Computed values

With HSEsol, we obtain for tetragonal CsSnBrCl2 (space group P4/mmm) a calculated band gap of 0.73 eV. Experiment gives CsSnBrCl2 (alloy, Pm-3m) a band gap of 2.42 eV (diffuse reflectance). Calculations on Sb2O3 (space group C2/m) with HSE06 yield a calculated band gap of 3.89 eV. When Sb2O3 (phase not stated) is measured, the band gap is 4.2 eV. With HSE06, we obtain for monoclinic LuGaO3 (space group C2/m) a calculated band gap of 4.67 eV. With PBEsol, we obtain for tetragonal Ti3Ta2N6 (space group I-4m2) a calculated band gap of 0.00 eV.